DFT results

Formula, Space group, System, Method, Remark, Result, observed
Cu2ZnI4, P-42m, -, HSE06, -, calculated max. energy gap near EF 2.755 eV; calculated highest occupied to lowest unoccupied eigenvalue gap 2.755 eV, "Cu2ZnI4 (I-42m): band gap 3.1 eV (film, optical absorption)"
MgVO3, Cmcm, "antimony atom occupying a vanadium lattice site (Sb_V), substituted fraction x = 1/6", PBEsol, -, calculated max. energy gap near EF 1.801 eV; calculated highest occupied to lowest unoccupied eigenvalue gap 0.272 eV, -
In5Ga3P8, Cm, -, HSE06, -, calculated max. energy gap near EF 1.676 eV; calculated highest occupied to lowest unoccupied eigenvalue gap 1.676 eV, -
LaCuSe2, P21/c, "phosphorus atom occupying a selenium lattice site (P_Se) (3-fold site), substituted fraction x = 1/16", r²SCANh, "doubtful: the moment doesn't fit the electron count, so bands are partly filled on this k-mesh", calculated max. energy gap near EF 1.214 eV; calculated highest occupied to lowest unoccupied eigenvalue gap 0.000 eV; net spin magnetisation per cell 0.750 μB; highest spin moment of any atom 0.172 μB, -
gallium antimonide, P42/mnm, -, HSE06, -, calculated max. energy gap near EF 0.708 eV; calculated highest occupied to lowest unoccupied eigenvalue gap 0.708 eV, "GaSb (zincblende, F-43m): band gap 0.81 eV (4 K)"
KNbP2O8, C2/c, -, HSE06, -, calculated max. energy gap near EF 4.408 eV; calculated highest occupied to lowest unoccupied eigenvalue gap 4.408 eV, -
AlB2N3, P63mc, -, r²SCAN0, -, calculated max. energy gap near EF 6.406 eV; calculated highest occupied to lowest unoccupied eigenvalue gap 6.406 eV, -
Ba2ZnO3, C2/c, "iron atom occupying a zinc lattice site (Fe_Zn), substituted fraction x = 1/4", HISS, -, calculated max. energy gap near EF 3.483 eV; calculated highest occupied to lowest unoccupied eigenvalue gap 3.483 eV; net spin magnetisation per cell 4 μB; highest spin moment of any atom 3.413 μB, -
half-Heusler TiPtGe, F-43m, "ruthenium atom occupying a titanium lattice site (Ru_Ti), substituted fraction x = 1/8", HSE12, "doubtful: the run may have ended in a false, metastable or unconverged electronic or spin state", calculated max. energy gap near EF 0.632 eV; calculated highest occupied to lowest unoccupied eigenvalue gap 0.288 eV, -
BaNiO3, P63mc, "Ta substituting for Ni, 1 in 6", HSE06, doubtful, calculated max. energy gap near EF 1.573 eV, -
MgLuAlO4, R3m, -, PBEsol, -, calculated max. energy gap near EF 3.596 eV; calculated highest occupied to lowest unoccupied eigenvalue gap 3.596 eV, -
α-arsenic triselenide, -, "iodine atom occupying a selenium lattice site (I_Se) (site 2 of 3), substituted fraction x = 1/24", HSE06+SOC, doubtful, calculated max. energy gap near EF 1.002 eV, undoped As2Se3 (P21/c): band gap 1.8 eV